First-principles data

We ran HSE06@PBE on a sheet of Sn3ZnO4 (Pmm2) (1 layer) and found that its theoretical smallest direct gap is 3.486 eV.

In experiments on bulk Ga0.2In0.8P (alloy, F-43m), the band gap is 1.54 eV (single crystal, 300 K, direct, absorption). When the (11-20) surface of In4GaP5 (R3m) (8.2 Å film) is calculated with r2SCAN+D3(BJ)-ATM, the theoretical smallest direct gap is 1.745 eV.

When orthorhombic MgCdHgTe3 (#44) is calculated with HSE06@PBE, the theoretical smallest direct gap is 1.321 eV.

When trigonal Ga3P2As (#156) is calculated with HSE06@PBE, the theoretical smallest direct gap is 1.754 eV.

Experiment gives bulk Sb2Se3 (orthorhombic, Pnma) a smallest direct gap of 1.17 eV (298 K). When a two-dimensional (2D) nanosheet of rhombohedral Sb2Se3 (#166) (3L) is calculated with HSE06, the theoretical smallest direct gap is 0.516 eV.

We ran PBE0@PBE on a (11-20) film of GaAlAs2 (about 10 Å thick ({110} on the underlying cubic axes), with Sb for the outermost As) and found that its theoretical smallest direct gap is 1.847 eV.

Experimentally, bulk GeS (Pnma) has a smallest direct gap of 1.59 eV (single crystal, 295 K, photoreflectance). When a sheet of orthorhombic GeS (Pnma) (4 layers) is calculated with HSE06@PBE, the theoretical smallest direct gap is 1.954 eV.

We ran HSE06+D3(BJ) on a (110)-oriented film of ZnS (t ≈ 10 Å, outermost S atoms replaced with O) and found that its theoretical smallest direct gap is 2.497 eV.

We ran r²SCAN on the (11-20) surface of wurtzite SnC (P63mc) (10.7 Å film, hydrogen-capped) and found that its theoretical smallest direct gap is 2.218 eV.

When the monoclinic Ge2STe (010) surface (#8) (thickness t = 12.1 Å) is calculated with r²SCAN, the theoretical smallest direct gap is 1.130 eV.

When orthorhombic Al3P2As (#44) is calculated with PBE0@PBE, the theoretical smallest direct gap is 2.915 eV.

In the lab, bulk InSe (rhombohedral, R3m) shows a smallest direct gap of 1.35 eV. When a two-dimensional (2D) nanosheet of γ-InSe (#160) (2L) is calculated with PBE+D3, the theoretical smallest direct gap is 0.985 eV.

In experiments on bulk LiTaO3 (R3c), the smallest direct gap is 4.9 eV (298 K). We ran vdW-DF on the ferroelectric LiTaO3 (11-20) surface (#161) (thickness t = 10.4 Å) and found that its theoretical smallest direct gap is 3.424 eV.

When a (110)-oriented film of CdSe (t ≈ 8 Å, outermost Se atoms replaced with S) is calculated with PBE+SOC, the theoretical smallest direct gap is 0.496 eV.

When a two-dimensional (2D) nanosheet of tetragonal WCrO6 (#85) (2L) is calculated with HSE06 (remark: doubtful), the theoretical smallest direct gap is 0.789 eV.

As measured, GaSe (P63mc) has a band gap of 3.5 eV (film, 1 layer, 77 K, scanning tunnelling spectroscopy). When 4H-GaSe is calculated with HSE06@PBE, the theoretical smallest direct gap is 1.516 eV.

Experimentally, bulk CsI3 (Pnma) has a band gap of 1.79 eV (single crystal). We ran r²SCAN on the (001) surface of CsI3 (Pnma) (10.1 Å film) and found that its theoretical smallest direct gap is 2.179 eV.

When tetragonal Bi2O2Se (#139) is calculated with PBEsol, the theoretical smallest direct gap is 1.425 eV.

Experimentally, GaAlO3 (alloy, R-3c) has a band gap of 6.45 eV (film, XPS energy-loss onset). When the rhombohedral GaAlO3 (11-20) surface (#148) (thickness t = 9.9 Å) is calculated with HSE06@PBE, the theoretical smallest direct gap is 3.878 eV.

When the rhombohedral K4ZnP2 (11-20) surface (#166) (thickness t = 8.4 Å) is calculated with PBEsol, the theoretical smallest direct gap is 0.366 eV.

When the trigonal Hg2STe (11-20) surface (#156) (thickness t = 4.4 Å) is calculated with PBE, the theoretical smallest direct gap is 1.744 eV.

Experiment gives GaAl2N3 (alloy, P63mc) a band gap of 4.87 eV (film, optical transmittance and reflectance). We ran PBE+D3(BJ) on the orthorhombic GaAl2N3 (010) surface (#44) (thickness t = 4.7 Å) and found that its theoretical smallest direct gap is 2.168 eV.

When a sheet of W3MoS6Se2 (Cm) (1 layer) is calculated with LDA, the theoretical smallest direct gap is 1.728 eV.

In experiments on bulk NaF (Fm-3m), the band gap is 11.5 eV. When the rocksalt NaF (001) surface (#225) (thickness t = 9.3 Å) is calculated with HSE06@PBE, the theoretical smallest direct gap is 7.727 eV.